Formation energy: theory against experiment

gamma-glycine (C2H5O2N) (P31)
- measured: -528.6 kJ/mol, or -0.5479 eV/atom (formation enthalpy, 298.15 K, Active Thermochemical Tables evaluation)
- calculated, r²SCAN+rVV10: -0.639 eV/atom

Rb2O2 (Immm)
- measured: -472 kJ/mol, or -1.223 eV/atom (formation enthalpy, 298 K)
- measured: -478.66 kJ/mol, or -1.2402 eV/atom (formation enthalpy, 298 K)
- measured: -472 kJ/mol, or -1.22 eV/atom (formation enthalpy, 298 K)
- calculated, DFT-PBEsol: -1.091 eV/atom
- calculated, DFT-HSE06: -0.963 eV/atom
- calculated, DFT-PBE: -0.996 eV/atom

EuS (Fm-3m)
- measured: -106.7 kcal/mol, or -2.313 eV/atom (formation enthalpy, 298 K)
- calculated, MACE-MPA-0 (machine-learned potential): -2.168 eV/atom
- calculated, DFT-PBEsol: -2.27 eV/atom
- calculated, SevenNet-0 (machine-learned potential): -2.169 eV/atom

AmO2 (Fm-3m)
- measured: -932.3 kJ/mol, or -3.221 eV/atom (formation enthalpy, 298 K, solution calorimetry)
- measured: -932.2 kJ/mol, or -3.2205 eV/atom (formation enthalpy, 298 K)
- measured: -932 kJ/mol, or -3.22 eV/atom (formation enthalpy, fluorite)
- calculated, DFT-PBEsol: -3.154 eV/atom
- calculated, DFT-r2SCAN: -3.25 eV/atom